DFT results

According to PBEsol, chalcopyrite In₀.₅Ga₀.₅P has a volume of 22.5 Å³/atom.
According to PET-OMAD-S (machine-learned potential), InAlN2 in P3m1 has a volume of 12.9 Å³/atom.
Measurements on K2GeF6 (P-3m1) find a volume of 14.13 Å³/atom (diffraction). According to PBEsol, trigonal K₂GeF₆ has a volume of 14.1 Å³/atom.
At the PBE level, KNaSbNbO₆ in F-43m shows a volume of 12.7 Å³/atom.
According to r2SCAN, In2TeSe in P4/mmm has a volume of 27.8 Å³/atom.
According to PET-OMAD-S (machine-learned potential), SnSi2Ge3 in Pmn21 has a volume of 23.4 Å³/atom.
At the PET-OMAD-S (machine-learned potential) level, ordered Sn₀.₅Ge₀.₂₅Si₀.₂₅ in Pmm2 shows a volume of 27.5 Å³/atom.
As measured, PbFCl (P4/nmm) has a volume of 20.32 Å³/atom (diffraction). At the PET-MAD-S 1.6 (machine-learned potential) level, matlockite (PbFCl) shows a volume of 20.5 Å³/atom.
At the SevenNet-l3i5 (machine-learned potential) level, Ce2SnSiO8 in I-4m2 shows a volume of 14.3 Å³/atom.
When ZnO (P63mc) is measured, the volume is 11.90 Å³/atom (293 K, diffraction). At the rigid-ion Morse (force field) level, sodalite-type ZnO shows a volume of 14.3 Å³/atom.
According to PET-OMAD-S (machine-learned potential), LiZnPTe2Se2 in C2 has a volume of 27.2 Å³/atom.
According to PET-MAD-S 1.6 (machine-learned potential), InMgBa₂SiGe in Cm has a volume of 30.9 Å³/atom.
According to PBE, MoSiC₂ in P6₃mc has a volume of 11.7 Å³/atom.
At the optB88-vdW level, Zr3Cu3AuPb2 in P-62m shows a volume of 19.4 Å³/atom.
At the EAM (force field) level, TaTiAl8 in P2/m (remark: doubtful: it relaxed to a cell whose proportions differ from the given one's by over 8%) shows a volume of 16.9 Å³/atom.
At the vdW-DF-cx level, ordered Mg₀.₇₅Zn₀.₂₅O in Pm-3m shows a volume of 9.7 Å³/atom.